Simulation summary

PET-MAD-S 1.6 (machine-learned potential) predicts that TiSi₂O₆ in #21 ((100) in-plane biaxial strain of -2.25%) has a mean atomic volume of 15 Å³/atom.
PET-OMat-S (machine-learned potential) predicts that ordered Si₀.₅Ge₀.₅ in #51 (+1% biaxial strain parallel to (001), zero out-of-plane strain) (remark: without LO-TO splitting) has a highest optical phonon frequency at Γ of 458 cm-1. In the lab, Si0.5Ge0.5 (diamond-type random alloy, Fd-3m) shows a highest zone-centre phonon of 490 cm⁻¹ (film, 300 K, Raman scattering).
DFT-PBEsol predicts that GeSi3 in P-4m2 (on the lattice of SnSi3) has a computed min. direct gap of 0.706 eV.
DFT-PBE gives NaSmS₂ in #123 ((001) in-plane biaxial strain of -0.8%) a mean atomic volume of 23 Å³/atom.